First-principles data

Task: estimate the WC result for Na2KP (space group Pmmn, #59) (-0.75% biaxial strain in the (001) plane).
Answer: mean atomic volume 28 Å^3/atom

Task: estimate the DFT-LDA result for potassium niobate (KNbO3) (space group P4mm, #99) (-3% uniaxial strain along [001]) (remark: doubtful).
Answer: mean atomic volume 12 Å^3/atom
Experiment gives unstrained KNbO3 (P4mm) a volume of 12.98 Å³/atom (diffraction).

Task: estimate the GGA-PBEsol result for VHfGe (space group P4/nmm, #129).
Answer: mean atomic volume 16 Å^3/atom

Task: estimate the r²SCAN result for beryllium telluride (BeTe) (space group P42/mnm, #136).
Answer: mean atomic volume 24 Å^3/atom

Q: What does HSEsol give for Mo3NbTa2 (space group P4/mmm, #123)?
A: The mean atomic volume is 16 Å^3/atom.

Q: What does rVV10 give for MgAuPd2 (space group P4/mmm)?
A: The mean atomic volume is 17 Å^3/atom.

Q: What does TM give for B19 IrW (-0.8% biaxial strain in the (001) plane)?
A: The mean atomic volume is 15 Å^3/atom.
As measured, unstrained IrW (Pmma) has a volume of 14.78 Å³/atom (diffraction).

Q: What does r2SCAN+D3(BJ) give for Ba3MgO (space group Pm-3m)?
A: The mean atomic volume is 35 Å^3/atom.

Q: What does AM05 give for Al3WHf2 (space group R-3m, #166) (+3% uniaxial strain along [0001])?
A: The mean atomic volume is 17 Å^3/atom.

Q: What does HISS give for copper germanium telluride (Cu2GeTe3) (space group Imm2, #44)?
A: The mean atomic volume is 27 Å^3/atom.

Q: What does Hartree-Fock+SOC give for BiCa2SbO6 (space group C2/m, #12)?
A: The mean atomic volume is 14 Å^3/atom.

Task: estimate the PET-MAD-S 1.6 (machine-learned potential) result for ordered Mg0.8Zn0.2O (space group I4/m, #87).
Answer: mean atomic volume 9 Å^3/atom

Q: What does r²SCAN give for Zn3MoN4 (space group I-42m)?
A: The mean atomic volume is 12 Å^3/atom.
Measurements on Zn3MoN4 (Pmn21) find a volume of 12.33 Å³/atom (295 K, diffraction).

Q: What does SevenNet-0 (machine-learned potential) give for AlAgPdHf (space group F-43m, #216) (at 5 GPa)?
A: The mean atomic volume is 17 Å^3/atom.

Task: estimate the PET-MAD-S 1.6 (machine-learned potential) result for ordered KSbS0.5TeSe0.5 (space group P1, #1).
Answer: mean atomic volume 37 Å^3/atom

Q: What does TPSS give for CsAsTe2 (space group R3m)?
A: The mean atomic volume is 36 Å^3/atom.

Q: What does GGA-PBEsol give for CuBa2N2 (space group I4/mmm, #139)?
A: The mean atomic volume is 21 Å^3/atom.

Q: What does DFT-LDA give for ZrSc2MgO (space group P4/mmm, #123)?
A: The mean atomic volume is 17 Å^3/atom.

Q: What does MACE-MPA-0 (machine-learned potential) give for wurtzite cadmium sulfide (space group P63mc, #186) (+1% uniaxial strain along [0001])?
A: The mean atomic volume is 26 Å^3/atom.
Experiment gives unstrained CdS (P63mc) a volume of 25.12 Å³/atom (diffraction).

Task: estimate the DFT-LDA result for BaCO3 (space group Ama2).
Answer: mean atomic volume 15 Å^3/atom
In experiments on BaCO3 (Pnma), the volume is 15.19 Å³/atom (diffraction).

Task: estimate the HISS result for RuMnYSi2 (space group I-4m2, #119).
Answer: mean atomic volume 16 Å^3/atom

Q: What does HSE give for Al6Si5 (space group R-3c, #167) (-2.4% biaxial strain in the (0001) plane)?
A: The mean atomic volume is 18 Å^3/atom.

Task: estimate the r²SCAN result for Sr6Ir3ZnCd2 (space group Cm).
Answer: mean atomic volume 35 Å^3/atom

Task: estimate the MACE-MPA-0 (machine-learned potential) result for ZnTa2O6 (space group C2).
Answer: mean atomic volume 13 Å^3/atom
Experiment gives ZnTa2O6 (Pbcn) a volume of 11.32 Å³/atom (diffraction).

Task: estimate the rVV10 result for H (space group I4/mmm) (at 3 GPa) (remark: doubtful: two programs disagree under rVV10).
Answer: mean atomic volume 7 Å^3/atom

Q: What does r²SCAN give for AgAl7 (space group P-1)?
A: The mean atomic volume is 16 Å^3/atom.

Q: What does rigid-ion Morse (force field) give for ordered Sn0.5Si0.5O2 (space group Pmn21, #31)?
A: The mean atomic volume is 10 Å^3/atom.

Q: What does HSE give for low-temperature orthorhombic sodium cyanide (space group Pmmn, #59)?
A: The mean atomic volume is 16 Å^3/atom.

Task: estimate the GAM result for iridium pernitride (IrN2) (space group P21/c, #14) (+1.5% uniaxial strain along [100]).
Answer: mean atomic volume 10 Å^3/atom

Task: estimate the r²SCAN result for Sn3GeSi2 (space group P-1, #2).
Answer: mean atomic volume 27 Å^3/atom

Task: estimate the GGA-PBEsol result for BeLiP (space group P4/nmm, #129) (-0.75% uniaxial strain along [001]).
Answer: mean atomic volume 13 Å^3/atom
In experiments on unstrained BeLiP (P4/nmm), the volume is 13.15 Å³/atom (diffraction).

Task: estimate the HISS result for InZnRh2 (space group P4/mmm, #123) (-2% biaxial strain in the (110) plane).
Answer: mean atomic volume 14 Å^3/atom